Calculated properties

## BaPbS2 (space group Pm, No. 6)
DFT (PBEsol) results
effective mass of electrons: 0.29 m₀

## Na2YAuI5Br (space group P1, No. 1)
PET-OMat-S (machine-learned potential) results
volume per atom: 39 A^3/atom

## MgAuPtAl (space group F-43m), on the lattice of MgRhPtAl
HSEsol results
density of electronic states g(E) within roughly 0.2 eV on either side of the Fermi level: 0.220 states/eV per atom
⟨vF⟩: 14.13 10⁵ m/s

## BaSb2Te4 (space group R-3m)
r2SCAN+rVV10 results
effective mass of electrons: 0.16 m₀

## NbCu5 (space group F-43m, No. 216)
DFT (r2SCAN) results
density of electronic states g(E) within roughly 0.2 eV on either side of the Fermi level: 0.477 states/eV per atom
ħω_p (directional average): 2.133 eV
direction-averaged ρλ: 26.63 10⁻¹⁶ Ω m²

## CoB (space group P6_3/mmc, No. 194)
AM05 results
calculated VBM–CBM gap: 0.0 eV
experiment: CoB (Pnma): band gap 0 eV (a metal, no gap)

## ε-In2S3
MACE-MPA-0 (machine-learned potential) results
volume per atom: 23 A^3/atom
experiment: volume 21.83 Å³/atom (diffraction)

## Rh3AgGa2 (space group P4/mmm)
PET-OMat-S (machine-learned potential) results
volume per atom: 15 A^3/atom

## Ca4PCl5 (space group C2/m, No. 12), +1% uniaxial strain along [100]
DD-PBE0 results
calculated VBM–CBM gap: 3.9 eV

## Ca4AsSeSCl (space group I-4m2), -1% uniaxial strain along [100]
DFT (PBEsol) results
energy difference ΔE with respect to the unstrained lattice: 0.893 meV atom⁻¹
stress along the uniaxial loading direction (positive for tension): -1.197 GPa

## BaTiAs2O8 (space group P-3, No. 147)
HSE06+BSE results
ground-state direct-exciton binding energy: 1.096 eV
energy of the first bright exciton: 4.159 eV
589 nm refractive index with excitonic contributions included: 2.043

## SrMgAg2In2 (space group P-3m1, No. 164)
LDA (VWN) results
density of electronic states g(E) within roughly 0.2 eV on either side of the Fermi level: 0.429 states/eV per atom